First-principles data

In2GaAlAs4 (Pmm2); PET-OMat-S (machine-learned potential); highest zone-centre vibration of the computed cell: 326.6 cm⁻¹
HAlO2 (Pa-3), (001)-oriented surface, 7.1 Å slab; PBE; theoretical smallest direct gap: 4.094 eV
E-phase TiNiSi, (100)-oriented surface, 9.2 Å slab; PBE; surface energy: 2.66 J/m2
2H-WSSe, 2D sheet, number of layers: 2; r²SCAN+D3(BJ); mean electron mass: 0.33 m_e
Y2O3 (R-3c); PBE; energy of formation: -3.56 eV/atom; vs measured: Y2O3 (cubic, Ia-3): formation enthalpy = -455.4 kcal/mol (298 K)
pyrochlore La2Hf2O7; r2SCAN; hole mass (harmonic mean over directions): 0.750 m_e; highest zone-centre vibration of the computed cell: 755.9 cm⁻¹
PbSnSe2 (R-3m), In(Pb), 1 out of 7; PBE; lattice constant a: 4.334 Å; lattice constant c: 21.17 Å; mean distance from the doped site to its 6 nearest neighbours: 3.052 Å; change in volume per atom: -0.898 %
Co3Cu (Pm-3m); EAM (force field); shear modulus (Hill average): 61.88 GPa; Young's modulus (Hill average): 165.2 GPa; highest zone-centre vibration of the computed cell: 308.7 cm⁻¹; energy of mixing from Co and Cu in the Fm-3m structure: 19.34 meV/atom; Poisson's ratio (Hill average): 0.335; longitudinal speed of sound in a polycrystal: 5.313 km/s
Si3GeO8 (C2); PBE; mean distance from Si to its 4 nearest neighbours: 1.628 Å; mean distance from Ge to its 4 nearest neighbours: 1.754 Å
InTe (P-6m2), 2D sheet, number of layers: 2; HSE06+D3(BJ); theoretical band gap: 1.61 eV; vs measured: InTe (P63/mmc): band gap = 1.8 eV (film, 2 layers, scanning tunnelling spectroscopy)
NaLaCd4P4 (P2/m); PBEsol; shortest distance between two atoms: 2.577 Å
Hg2SiO4 (Fddd), 2D sheet, number of layers: 2; HSE06@PBE; theoretical band gap: 4.25 eV
Pd5CdAs (P4/mmm), neutral Pd-on-Cd antisite, 28-atom cell, from the pure elements; PET-OMAD-S (machine-learned potential); defect formation energy: 1.25 eV
Hf2ZrS4Se2 (C2/m); vdW-DF-C09; theoretical band gap: 0.46 eV
MgGeP2 (I-42d); PBEsol; shear modulus (Hill average): 30.29 GPa; Young's modulus (Hill average): 79.23 GPa; elastic constant C11: 106.0 GPa; elastic constant C12: 51.08 GPa; elastic constant C13: 57.70 GPa; elastic constant C33: 78.64 GPa
PtNiGeSi (Pmn21), (100)-oriented surface, 7.1 Å slab; PBEsol; theoretical band gap: 0.00 eV
In2Ga2AlP5 (Cm); PBEsol; lattice constant a: 13.14 Å; lattice constant b: 3.971 Å; lattice constant c: 9.736 Å
BiSb3Te6, I(Te) (site 2 of 6) in a sheet, 1 out of 12; PET-OMat-S (machine-learned potential); substitution energy: -0.09 eV
Cs2SnClI5 (I4mm); PBEsol; energy of formation: -1.22 eV/atom
Al2PAs (Pm); PET-MAD-S 1.6 (machine-learned potential); volume: 21.7 Å³/atom
2H-SnS2 (P-3m1), 2D sheet, number of layers: 2; HSE06; theoretical band gap: 2.35 eV; vs measured: SnS2 (P-3m1): band gap = 2.27 eV (monolayer)
LiAg2Cd (Fm-3m), (110)-oriented surface, 6.9 Å slab; PBEsol+D3(BJ) (remark: doubtful: it includes the strain energy of another functional's geometry); surface energy: 1.40 J/m2
CdHg3Te4 (P-43m); PBEsol; bulk modulus: 42 GPa
ZrTiN2I2 (Pmm2); PBE+D3(BJ); theoretical widest gap near the Fermi level: 0.425 eV; theoretical gap between filled and empty levels: 0.425 eV
CaZn4Cu (Cmmm); PBEsol; density: 6.196 g/cm³; mean distance to the nearest neighbour: 2.620 Å; lattice constant a: 5.265 Å; lattice constant b: 8.956 Å; lattice constant c: 4.150 Å; mean distance from Cu to its 6 nearest neighbours: 2.543 Å
TaSiC2 (R3m), (11-20)-oriented surface, 9.6 Å slab; RPBE; work function: 3.83 eV
IrNiGaBi (Pmn21), (100)-oriented surface, 7.8 Å slab; PBEsol; work function: 4.28 eV
Hf3ZrN4 (Imm2); MACE-MPA-0 (machine-learned potential); volume: 11.8 Å³/atom
rutile CrO2, (100)-oriented surface, 11.0 Å slab; PBEsol; density of states within about 0.2 eV of the Fermi level: 0.350 states/eV per atom; spin polarisation near the Fermi level: 99.89 %; largest spin moment on one atom: 2.115 μB
MnTiP2 (P-3m1); PBE; density of states within about 0.4 eV of the Fermi level: 0.710 states/eV per atom; spin polarisation near the Fermi level: -13.05 %; largest spin moment on one atom: 2.266 μB
HfWS2Se2 (P3m1); rVV10; lattice constant a: 3.455 Å; lattice constant c: 12.70 Å
Y2Ga4ScAlN8 (P3m1); RPBE (remark: doubtful: it includes the strain energy of another functional's geometry); energy of mixing from YGa2AlN4 and YGa2ScN4 in the P3m1 structure: 5.141 meV/atom